With PET-OMAD-S (machine-learned potential), we obtain for cadmium(II) oxide [No. 223] a modulus of rigidity (Hill average) of 11.87 GPa, a Young's modulus (Voigt–Reuss–Hill average) of 34.02 GPa, a stiffness matrix element C11 of 115.3 GPa, a stiffness matrix element C12 of 68.27 GPa, a stiffness matrix element C44 of 7.23 GPa and a Poisson's ratio from the Hill-averaged bulk and shear moduli of 0.432.

Calculations on GaAuSiSe4 [No. 82] with HISS yield a calculated bandgap energy of 2.52 eV.

Calculations on SnK2Cl2I4 [No. 12] with PBEsol yield a lowest ω_opt(Γ) (< 0 if imaginary) of -28.33 cm^-1.

With PBEsol+D3, we obtain for BaZnBiF [P4/nmm] a lowest ω_opt(Γ) (< 0 if imaginary) of 23.20 cm^-1.

With HSE06, we obtain for AlGaInP3 [No. 186] a calculated direct band gap of 1.890 eV.

Calculations on magnesium telluride [No. 166] (ε_biax = +1% in the (0001) plane) with HSE06+D3(BJ) yield a mean atomic volume of 30.9 Å^3/atom. As measured, unstrained MgTe (P63mc) has a volume of 32.42 Å³/atom (diffraction).

With PBEsol, we obtain for Al3Ga2Sc [No. 115] a near-Fermi-level density of states (DOS, window half-width ≈ 0.2 eV) of 0.487 states/eV per atom.

With PBEsol, we obtain for K2Na2Mg3ZnP4 [Fmm2] (remark: doubtful) an average electronic part of the relative permittivity of 7.181 and a polarization-averaged long-wavelength refractive index of 2.680.